When the Ba-Al compound BaAl4 in I4/mmm is calculated with PBEsol, the DOS within ~0.2 eV of E_F is 0.268 states/eV per atom.

We ran LDA on HgZnSTe in R3m and found that its atomic volume is 25.8 Å^3/atom.

We ran PBE on cubic BaZrO3 in Pm-3m (at 12 GPa) and found that its atomic volume is 14.1 Å^3/atom. As measured, BaZrO3 (Pm-3m) at ambient pressure has a volume of 14.73 Å³/atom (diffraction).

When paraelectric LiNbO3 in R-3c (at a pressure of 10 GPa) is calculated with PBE, the volumetric strain is -5.743 %.

We ran PET-MAD-S 1.6 (machine-learned potential) on TaNbCN in P3m1 (-1.2% (0001) biaxial strain) and found that its atomic volume is 10.7 Å^3/atom.

When Li2CdZnP2 in R3m is calculated with PBE, the atomic volume is 17.5 Å^3/atom.

When lonsdaleite (C) in P63/mmc is calculated with non-SCC DFTB (tight binding), the harmonic average of the effective mass of holes over crystal directions is 0.587 mₑ. Experiment gives C (diamond, Fd-3m) a hole mass of 0.75 m_e (Hall effective mass).

When bayerite H3AlO3 (-1% (100) biaxial strain) is calculated with PBE+D3(BJ), the maximum distance from O to its first-shell neighbors is 0.990 angstrom and the ε_zz (z normal to the (100) plane) is 0.078 %.

We ran PBE+U on sodium vanadium oxide (NaV2O4) in Pmmn and found that its atomic volume is 12.7 Å^3/atom. Experiment gives NaV2O4 (C2/c) a volume of 11.58 Å³/atom (293 K, diffraction).

We ran SevenNet-l3i5 (machine-learned potential) on tungsten molybdenum oxide (W3MoO12) in P4/mmm and found that its atomic volume is 14.4 Å^3/atom.

When the Au-Ag compound AuAg4 in R-3m is calculated with PET-OMAD-S (machine-learned potential), the softest optical mode frequency at q = 0 (negative if unstable) is 42.39 cm^-1.

When TaSbO5 in I4mm is calculated with AM05 (remark: doubtful: it includes the strain energy of another functional's geometry), the ΔE_f is -1.71 eV/atom.